Simulation summary

| compound | symmetry | functional | calculated electronic band gap [eV] | experiment |
|---|---|---|---|---|
| Cs2HgSe2 | #139 | DFT-HSE06 | 2.7 | Cs2HgSe2 (Pbam): optical gap = 3.0 eV (at an unstated temperature, by diffuse reflectance, on a powder) |
| CaAl2Si2-type BaCd2As2 | - | DFT-r2SCAN | 0.7 | band gap = 0.73 eV (powder, photoluminescence) |
| GeSiTe3 | #2 | r2SCAN+rVV10 | 1.1 | - |
| ZnAl2GeN4 | I-42m | DFT-HSE06 | 4.2 | - |
| Hf5BN4 | #87 | DFT-r2SCAN | 0.0 | - |
| orthorhombic YAlO3 | - | an optimally tuned hybrid with spin-orbit coupling | 8.4 | - |
| Zn3BeTe4 | #121 | G0W0 with spin-orbit coupling | 2.8 | - |
| α-GeS | - | DFT-HSE06 | 1.7 | band gap = 1.8 eV (orthorhombic) |
| ZrSiO4 | #141 | DFT-HSE06 | 6.5 | band gap = 6.5 eV (body-centred tetragonal, approximate) |
| Hf4Os5Al | #123 | DFT-r2SCAN | 0.0 | - |
| Hf3C2N | P-3m1 | DFT-r2SCAN | 0.0 | - |
| monoclinic CuMnO2 | - | DFT-r2SCAN | 0.9 | - |